Computed values

Ge₂PbSSe₂ in #156 by PET-MAD-S 1.6 (machine-learned potential) => lowest optical phonon at the zone centre (negative if imaginary) 28.46 cm⁻¹
PdS in #194, (0001)-plane biaxial strain: -2% by DFT-PBEsol => lowest optical phonon at the zone centre (negative if imaginary) 100.1 cm⁻¹
CoRh₇ in #225 by HISS (remark: not the ground state) => lowest optical phonon at the zone centre (negative if imaginary) 129.2 cm⁻¹
AuC₂KN₂ in #166 by DFT-PBEsol => lowest optical phonon at the zone centre (negative if imaginary) 55.45 cm⁻¹, mean electronic relative permittivity 2.635, long-wavelength refractive index (mean over directions) 1.623, birefringence (extraordinary less ordinary index) 0.253; vs lab value: AuC2KN2 (R-3): refractive index = 1.695 (powder, at 589 nm, along c, grain immersion in white light)
GeMg₂Ni₄Zr in #123 by DFT-PBEsol => lowest optical phonon at the zone centre (negative if imaginary) 69.71 cm⁻¹
KIrS2 in P-3m1 by DFT-PBEsol => lowest optical phonon at the zone centre (negative if imaginary) 98.45 cm⁻¹, mean electronic relative permittivity 8.851, long-wavelength refractive index (mean over directions) 2.975
La₃MgS in #47 by DFT-HSE06 => lowest optical phonon at the zone centre (negative if imaginary) 43.10 cm⁻¹
AgF₆Sb in #225 by DFT-PBEsol => lowest optical phonon at the zone centre (negative if imaginary) -25.62 cm⁻¹
PdAuIn2 in P-3m1 by MACE-MPA-0 (machine-learned potential) => lowest optical phonon at the zone centre (negative if imaginary) 75.84 cm⁻¹
CdFe₅ in #65 by MACE-MPA-0 (machine-learned potential) => lowest optical phonon at the zone centre (negative if imaginary) 80.55 cm⁻¹
Au₂HgSe₄Si in #121 by vdW-DF2 => lowest optical phonon at the zone centre (negative if imaginary) -28.81 cm⁻¹
AlGeTaO6 in P42nm by SevenNet-0 (machine-learned potential) => lowest optical phonon at the zone centre (negative if imaginary) 77.13 cm⁻¹
Co₆NiPt in #25 by EAM (force field) => lowest optical phonon at the zone centre (negative if imaginary) 75.27 cm⁻¹
TaMoNiAl9 in R3 by PET-OMat-S (machine-learned potential) => lowest optical phonon at the zone centre (negative if imaginary) 107.4 cm⁻¹
Zn4Ga2N in I41/amd by PET-MAD-S 1.6 (machine-learned potential) => lowest optical phonon at the zone centre (negative if imaginary) -81.27 cm⁻¹
Hf3GeN in Cmcm by PET-MAD-S 1.6 (machine-learned potential) => lowest optical phonon at the zone centre (negative if imaginary) 95.19 cm⁻¹
C₂₄H₁₆S₂ in #4, external pressure of 1 GPa by rVV10 => lowest optical phonon at the zone centre (negative if imaginary) -99.10 cm⁻¹
AgMnTe₄Tl₂ in #121 by DFT-PBEsol => lowest optical phonon at the zone centre (negative if imaginary) 27.03 cm⁻¹
C₁₈H₁₂N₂O₂ in #5 by rVV10 (remark: doubtful: the cell isn't fully relaxed) => lowest optical phonon at the zone centre (negative if imaginary) 52.30 cm⁻¹
Co₂MnTi in #123 by DFT-PBEsol => lowest optical phonon at the zone centre (negative if imaginary) 172.6 cm⁻¹
Cd₂MoZn₄ in #139 by DFT-PBEsol => lowest optical phonon at the zone centre (negative if imaginary) 51.63 cm⁻¹
ordered Ta₀.₂Nb₀.₈W in #123 by PET-MAD-S 1.6 (machine-learned potential) => lowest optical phonon at the zone centre (negative if imaginary) 41.09 cm⁻¹
MoSe₃Sr in #221 by DFT-HSE06 => lowest optical phonon at the zone centre (negative if imaginary) -63.27 cm⁻¹
beta-Si₂Sr by PET-OMat-S (machine-learned potential) => lowest optical phonon at the zone centre (negative if imaginary) 118.6 cm⁻¹